First-principles data

Q: What does evGW0@r2SCAN give for PbMg2CdZn2Se6 (Cm)?
A: The calculated band-gap energy is 2.57 eV.

Task: estimate the rMS-RPBEl result for A15 Zr3Au (Pm-3n).
Answer: ΔEf -0.43 eV/atom

Q: What does WC give for Ta3MoSiP3 (Amm2)?
A: The calculated band-gap energy is 0.00 eV.

Q: What does MACE-MPA-0 (machine-learned potential) give for CeIrCoO6 (P312)?
A: The shear modulus (VRH average) is 43.09 GPa, the isotropic Young's modulus in the Voigt–Reuss–Hill (VRH) scheme is 117.7 GPa, the single-crystal elastic constant C11 is 230.5 GPa, the single-crystal elastic constant C12 is 123.3 GPa, the single-crystal elastic constant C13 is 117.7 GPa and the single-crystal elastic constant C33 is 164.8 GPa.

Task: estimate the PBEsol result for MgCdZn2TeSe3 (Cm) (+1.5% shear strain between [010] and [001]).
Answer: strain energy 0.383 meV atom⁻¹ and σ_shear 0.314 GPa

Q: What does HSE06 give for orthorhombic WP (+4.5% biaxial strain in the (001) plane) (remark: without LO-TO splitting)?
A: The top zone-centre optical mode is 416 cm⁻¹.

Q: What does HSE06 give for Mg3SSe2 (P3m1)?
A: The calculated band-gap energy is 3.74 eV.

Q: What does SevenNet-l3i5 (machine-learned potential) give for Pd4Ag3Au (R-3m)?
A: The θD from the mean sound velocity is 248.0 K.

Task: estimate the SG4 result for BaSrZn2Sn2 (P-3m1).
Answer: density of states N(E) averaged over approximately EF ± 0.2 eV 0.247 states/eV per atom

Task: estimate the PET-OMAD-S (machine-learned potential) result for TiTa4 (R-3m).
Answer: shear modulus (VRH average) 25.67 GPa, isotropic Young's modulus in the Voigt–Reuss–Hill (VRH) scheme 73.11 GPa, single-crystal elastic constant C11 198.2 GPa, single-crystal elastic constant C12 143.4 GPa, single-crystal elastic constant C13 139.2 GPa and single-crystal elastic constant C33 205.0 GPa

Q: What does LDA give for YNi3Ag2 (P6/mmm)?
A: The density of states N(E) averaged over approximately EF ± 0.2 eV is 0.747 states/eV per atom.

Task: estimate the LDA result for Co4As3PSeS3 (R3) (remark: doubtful: it includes the strain energy of another functional's geometry).
Answer: ΔEf -0.64 eV/atom

Q: What does r2SCAN+rVV10 give for LiCaN (P42/mmc)?
A: The ΔEf is -0.81 eV/atom.
Experiment gives LiCaN (Pnma) a formation enthalpy of -0.749 eV/atom (powder, high-temperature oxide melt drop solution calorimetry).

Task: estimate the PBEsol result for AgGaSe2 (P42/m).
Answer: V/N 29.7 Å^3/atom
When AgGaSe2 (I-42d) is measured, the volume is 24.26 Å³/atom (diffraction).

Task: estimate the r²SCAN result for RbNbS2 (P-6m2).
Answer: reciprocal of the direction-averaged inverse hole effective mass 0.462 m_0

Q: What does LDA give for Sn3Pt2S8Se2 (P3m1) (remark: doubtful: it relaxed to a cell whose proportions differ from the given one's by over 8%)?
A: The ΔEf is -0.52 eV/atom.

Task: estimate the BEEF-vdW result for KAuF6 (R-3).
Answer: bulk modulus K 20 GPa

Q: What does PET-OMAD-S+D3(BJ) (machine-learned potential) give for tungstenite (WS2) (P63/mmc) (-4.5% uniaxial strain along [1-100])?
A: The strain energy is 27.97 meV atom⁻¹ and the σ (uniaxial, tension positive) is -12.40 GPa.

Q: What does HSE06 give for AgCd2AlS4 (I-42m) (remark: doubtful)?
A: The reciprocal of the direction-averaged inverse hole effective mass is 1.264 m_0.

Q: What does BEEF-vdW give for W2Al2S5O3 (P1)?
A: The ΔEf is -1.19 eV/atom.

Q: What does PBEsol give for Pb2CdSeS2 (C2/c) (remark: doubtful: it relaxed to a cell whose proportions differ from the given one's by over 8%)?
A: The mean high-frequency relative permittivity is 15.77 and the n_avg (long-wavelength limit, mean over directions) is 3.971.

Q: What does PET-OMat-S (machine-learned potential) give for SrAg3Ga (I4mm) (remark: without LO-TO splitting)?
A: The top zone-centre optical mode is 176 cm⁻¹.

Q: What does r²SCAN give for PdPtAu2Cu2In2 (C222)?
A: The density of states N(E) averaged over approximately EF ± 0.4 eV is 0.327 states/eV per atom, the shear modulus (VRH average) is 29.41 GPa, the isotropic Young's modulus in the Voigt–Reuss–Hill (VRH) scheme is 82.92 GPa, the maximum zone-centre phonon frequency ω_max of the modelled cell is 188.9 cm⁻¹, the ΔE_mix vs. I-4m2 PtAuCuIn and I-4m2 PdAuCuIn is 1.709 meV atom⁻¹ and the isotropic Poisson ratio (VRH) is 0.410.

Q: What does r2SCAN+D3(BJ) give for Cs2LiAlF6 (P-3m1) (on the lattice of Cs2LiRhF6)?
A: The calculated Eg^dir is 8.026 eV.